Simulation summary

rhombohedral BeLi$_2$TeBr$_2$ [No. 160] | DFT-HSE06 | calculated band gap 3.4 eV
layered perovskite MnK$_2$F$_4$ | r2SCAN+U | calculated band gap 3.8 eV
Hg4CdO4 [C2/m] | DFT-HSE06 | calculated band gap 1.3 eV
Rb3ScF6 [Fm-3m] | DFT-HSE06 | calculated band gap 8.2 eV
Ba2TiO4 [Fmm2], start: r²SCAN | GW (G0W0 from r2SCAN) | calculated band gap 4.1 eV
RbCuO2 [Cmcm] | DFT-HSE06 | calculated band gap 3.0 eV
AgZn3BS5 [P1] | r2SCANh | calculated band gap 3.2 eV
B-type Nd$_2$O$_3$ [No. 12] | DFT-HSE06 (remark: 4f levels left out) | calculated band gap 5.1 eV [experiment: Nd2O3 (P-3m1): band gap = 4.4 eV]
rhombohedral ScTlTe$_2$ [No. 166] | r2SCAN+rVV10 | calculated band gap 0.2 eV
hexagonal BeSrSiO$_4$ [No. 173] | DFT-HSE06 | calculated band gap 6.1 eV
trigonal SnMg$_2$F$_6$ [No. 162] | DFT-HSE06 | calculated band gap 5.5 eV
cubic CaSr$_2$TeO$_6$ [No. 225] | r2SCANh | calculated band gap 5.3 eV [experiment: CaSr2TeO6 (monoclinic double perovskite, P21/c): band gap = 3.75 eV (ceramic, UV-vis diffuse reflectance)]
RhH3 [R-3c], no spin | DFT-r2SCAN | calculated band gap 0.3 eV
hexagonal AlNiO$_2$ [No. 194] | DFT-HSE06 | calculated band gap 0.0 eV
Os2Si3 [P-4c2] | DFT-HSE06 | calculated band gap 1.3 eV [experiment: Os2Si3 (Ru2Si3 type, orthorhombic, Pbcn): band gap = 2.3 eV (300 K, direct)]
B2 TiPt [Pm-3m] | DFT-PBE | calculated band gap 0.0 eV
triclinic LiClO$_4$·H$_2$O [No. 1] | GW (G0W0 from r2SCAN) | calculated band gap 10.1 eV
herzenbergite (SnS) | DFT-HSE06 | calculated band gap 1.1 eV [experiment: band gap = 1.07 eV (orthorhombic, ceramic)]
monoclinic Fe$_4$O$_5$ [No. 12] | r2SCAN+U | calculated band gap 0.2 eV
trigonal Si$_2$B$_2$O$_7$ [No. 162] | DFT-r2SCAN | calculated band gap 7.8 eV
AuCl [Ibam] | DFT-HSE06 | calculated band gap 3.2 eV
monoclinic Mn$_2$O$_3$ [No. 15] | r2SCAN+U | calculated band gap 0.1 eV [experiment: Mn2O3 (ζ, perovskite, P-1): band gap = 0.45 eV (direct)]
orthorhombic Ru$_5$Zn$_2$Se$_{10}$S$_2$ [No. 29] | DFT-HSE06 | calculated band gap 1.2 eV
rhombohedral InKI$_2$ [No. 166] | DFT-HSE06 | calculated band gap 3.1 eV